Within DFT-r2SCAN, tetragonal ordered InTe0.5S0.5 in P4/mmm, no. 123 is found to have a lattice parameter along the a axis of 4.228 Å, a cell parameter along the c axis of 5.957 Å, a crystallographic density Dx of 6.072 g/cm^3 and a mean NN distance of 2.979 Å. Within HISS, Ba2UZnO6 in Fm-3m (+4.5% biaxial strain in the (001) plane, other dimensions held) is found to have a calculated electronic band gap of 4.5 eV. bromoform (CHBr3) in P63, no. 173 (at 3 gigapascals) was studied in r2SCAN+D3(BJ), where its frequency of the lowest Γ-point optical mode (negative values denote imaginary frequencies) equals 55.14 1/cm. Within DFT-HSE06, tetragonal MnF2 in P4/nbm, no. 125 is found to have a total magnetic moment per atom of 0.0 μ_B/atom. trigonal Ni2AgCu2In in P3m1, no. 156 was studied in SevenNet-0 (machine-learned potential) (remark: without LO-TO splitting), where its highest Γ-point phonon frequency equals 206 1/cm. rhombohedral DyCsSe2 in R-3m, no. 166 (in the unit cell of DyTlSe2) was studied in DFT-PBEsol, where its total magnetic moment per atom equals 1.2 μ_B/atom. tetragonal ordered MgSn0.5Si0.5N2 in I-42m, no. 121 (at 4.5 gigapascals) was studied in DFT-r2SCAN, where its direction-averaged hole mass mh (harmonic mean) equals 1.375 m₀. Within DFT-HSE06, MoP2 in Cmc21 is found to have a calculated electronic band gap of 0.0 eV. Measurements on MoP2 (Cmc21) find a band gap of 0 eV (orthorhombic Cmc21, metallic, no gap). Within DFT-PBEsol, rhombohedral Co4NiVS8 in R3m, no. 160 is found to have an E_f of -0.6 eV per atom. Within MACE-MPA-0 (machine-learned potential), monoclinic Ta2Re4Mo in C2/m, no. 12 (remark: without LO-TO splitting) is found to have a highest Γ-point phonon frequency of 197 1/cm. hexagonal CrFeB4 in P6/mmm, no. 191 was studied in HSEsol (remark: doubtful: it relaxed to a cell whose proportions differ from the given one's by over 8%), where its DOS within ~0.4 eV of EF equals 0.194 states/eV per atom, its spin polarisation near the Fermi level equals -9.44 % and its maximum atom-resolved spin moment equals 3.399 μ_B. Within HSE06+D3, orthorhombic C4H12Si in Pnma, no. 62 (at 6 gigapascals) is found to have a calculated electronic band gap of 8.0 eV. tetragonal Mg4ZnGa in P4/mmm, no. 123 (under uniaxial strain of +1.5% in the [100] direction) was studied in optB88-vdW, where its DOS within ~0.2 eV of EF equals 0.371 states/eV per atom. Within DFT-r2SCAN, Sc6GaSi in P-6m2 is found to have a crystallographic density Dx of 3.726 g/cm^3, a mean NN distance of 2.983 Å, a lattice parameter along the a axis of 6.209 Å, a cell parameter along the c axis of 4.906 Å and an average of the 12 shortest interatomic distances from the Sc site of 3.079 Å. Within DFT-r2SCAN, orthorhombic W4IrPt3 in Fmm2, no. 42 (under uniaxial strain of +1.6% in the [010] direction) is found to have a calculated electronic band gap of 0.0 eV. tetragonal BaTiO3 in P4mm, no. 99 was studied in DFT-PBEsol, where its electron effective mass equals 0.59 m₀. Experimentally, it has an electron mass of 6.5 m_e.